ordered Sn$_{0.5}$Si$_{0.5}$C (P$\bar{4}$m2), +2.4% biaxial strain parallel to (001) by PBE (remark: without LO-TO splitting) => highest zone-center phonon frequency 656 cm-1
3R-MoSe$_{2}$, under biaxial strain of -3% in the (0001) plane, other dimensions fixed by GFN1-xTB (tight binding) (remark: doubtful: it relaxed to a cell whose proportions differ from the given one's by over 8%; without LO-TO splitting) => highest zone-center phonon frequency 300 cm-1; vs experiment: MoSe2 (2H, P63/mmc): highest zone-centre phonon = 353 cm⁻¹ (few layers, film, 2 layers, 300 K, confocal Raman)
trirutile MgSb$_{2}$O$_{6}$ by PBE (remark: without LO-TO splitting) => highest zone-center phonon frequency 746 cm-1
ordered W$_{0.5}$Mo$_{0.5}$ (Cmmm), -2% biaxial strain parallel to (010) by PBE (remark: without LO-TO splitting) => highest zone-center phonon frequency 256 cm-1
perovskite BaSnO$_{3}$, under biaxial strain of +2.4% in the (110) plane, other dimensions fixed by PBE (remark: without LO-TO splitting) => highest zone-center phonon frequency 522 cm-1; vs experiment: BaSnO3 (cubic perovskite, Pm-3m): highest zone-centre phonon = 723 cm⁻¹ (single crystal, LO3 mode, flux-grown, far-IR spectroscopy)
isoferroplatinum (FePt$_{3}$) by CHGNet 0.3.0 (machine-learned potential) (remark: not the ground state; without LO-TO splitting) => highest zone-center phonon frequency 148 cm-1
NbS$_{2}$ (P6$_{3}$/mmc) by GFN1-xTB (tight binding) (remark: without LO-TO splitting) => highest zone-center phonon frequency 352 cm-1; vs experiment: NbS2 (3-layer polytype, R3m): highest zone-centre phonon = 450 cm⁻¹ (Raman spectroscopy)
Fe$_{3}$Co$_{3}$Ni$_{2}$ (Pmmm) by EAM (force field) (remark: without LO-TO splitting) => highest zone-center phonon frequency 307 cm-1
LaAgOS (P4/nmm) by AM05 (remark: without LO-TO splitting) => highest zone-center phonon frequency 459 cm-1
2H-CuAlO2 (P63/mmc) by CHGNet 0.3.0 (machine-learned potential) (remark: without LO-TO splitting) => highest zone-center phonon frequency 702 cm-1; vs experiment: CuAlO2 (rhombohedral delafossite, R-3m): highest zone-centre phonon = 767.2 cm⁻¹ (Raman spectroscopy)
RuPtNiSi₆ (P3m1) by PET-OMat-S (machine-learned potential) (remark: without LO-TO splitting) => highest zone-center phonon frequency 359 cm-1
rock-salt CsCl (Fm-3m) by PBE (remark: without LO-TO splitting) => highest zone-center phonon frequency 87 cm-1; vs experiment: CsCl (Pm-3m): highest zone-centre phonon = 101 cm⁻¹ (film, far-infrared transmission)
ordered W$_{0.5}$Mo$_{0.5}$SSe (P$\bar{6}$m2), -1% biaxial strain parallel to (0001) by PBE+D3(BJ) (remark: without LO-TO splitting) => highest zone-center phonon frequency 460 cm-1
rock-salt TiN, shear strain of +3% between the [001] and [110] directions by PET-MAD-S 1.6 (machine-learned potential) (remark: without LO-TO splitting) => highest zone-center phonon frequency 538 cm-1
GaAlN2 (Pmc21) by LDA (remark: without LO-TO splitting) => highest zone-center phonon frequency 731 cm-1
zinc-blende AlAs, +3% uniaxial deformation along [001] by PBE (remark: without LO-TO splitting) => highest zone-center phonon frequency 343 cm-1; vs experiment: unstrained AlAs (zinc blende, F-43m): highest zone-centre phonon = 363 cm⁻¹ (Raman)